DFT results

formula, symmetry, system, functional, result, experiment
CuZrF6, #148, -, PBEsol, volume 15.2 Å³ per atom, -
Hf3Co, #63, -, PBEsol, volume 18.5 Å³ per atom, -
KRb2Ag3O6, #12, C2/m atomic arrangement with 33% mixed pairs, HSE06, computed band gap 2.37 eV, -
NpSn3, Pm-3m, +4.5% biaxial strain in the (001) plane, LDA, net moment 0.00 μB per atom, -
Na2CdBr4, #65, "ε_[001] = -2.25%, uniaxial", rSCAN, onset of strong absorption (10 per μm) 4.722 eV; reflectance at 589 nm 9.092 %; refractive index at 589 nm 1.863; extinction coefficient at 589 nm 0.000; refractive index at 193 nm 2.323; extinction coefficient at 193 nm 0.432, -
VFe5S8, #6, -, vdW-DF2, density of states within about 0.4 eV of the Fermi level 0.760 states/eV per atom, -
Sr2MgSe3, #164, -, r2SCAN, elastic Debye temperature 278.9 K, -
hcp Co, P63/mmc, -, PBEsol, density of states within about 0.2 eV of the Fermi level 0.847 states/eV per atom; mean Fermi velocity 3.709 10⁵ m/s; spin polarisation near the Fermi level -61.71 %; largest spin moment on one atom 1.587 μB, "ordered moment = 1.71 μB (powder, for Co)"
LiYI4, #11, -, MN12-SX, computed band gap 2.20 eV, -
Pb5Se2S2Te, #71, -, r2SCAN, energy of formation -0.61 eV per atom, -
Pd3Cu3Ga2, #47, -, PBEsol, energy of formation -0.40 eV per atom, -
SrMgSn2O6, R3, on the lattice of MgCdSn2O6, PBEsol, mean electron mass 0.31 electron masses, -